With r²SCAN+D4, we obtain for BiRhTe (#198) a cell volume per atom of 23 Å³ per atom. Calculations on Ti7F27 (#5) with r²SCAN+U yield a cell volume per atom of 20 Å³ per atom. With r²SCAN+U, we obtain for Mn2I3Cl (C2) a cell volume per atom of 40 Å³ per atom. Calculations on Hf4RuOs3 (#139) with r2SCAN yield a cell volume per atom of 17 Å³ per atom. With r2SCAN, we obtain for Ca6PtI10 (P-3m1) a cell volume per atom of 40 Å³ per atom. With HSE06, we obtain for K2BiScTe4 (#10) a cell volume per atom of 35 Å³ per atom. With r2SCAN, we obtain for CrSi2P2Cl2 (Cm) a cell volume per atom of 22 Å³ per atom. With r2SCAN, we obtain for EuIr2P (R-3m) a cell volume per atom of 17 Å³ per atom. Calculations on Cs2SnI2Br4 (P42/mnm) with r²SCAN+rVV10 yield a cell volume per atom of 38 Å³ per atom. Calculations on BaGa2Se4 (#97) with r²SCAN+rVV10 yield a cell volume per atom of 29 Å³ per atom. Calculations on CsGaCl4 (#88) with optB86b-vdW yield a cell volume per atom of 33 Å³ per atom. As measured, CsGaCl4 (Pnma) has a volume of 32.73 Å³/atom (diffraction). With PBE, we obtain for Hf3B2N2 (#166) a cell volume per atom of 11 Å³ per atom. With r2SCAN, we obtain for SrHgF3 (#139) a cell volume per atom of 18 Å³ per atom. Calculations on chalcopyrite AgInTe2 with r2SCAN yield a cell volume per atom of 34 Å³ per atom. When it is measured, the volume is 33.02 Å³/atom (diffraction). Calculations on delafossite CoPdO2 (R-3m) with r²SCAN+U yield a cell volume per atom of 10 Å³ per atom. Calculations on NaW2O6 (#71) with r²SCAN+U yield a cell volume per atom of 12 Å³ per atom.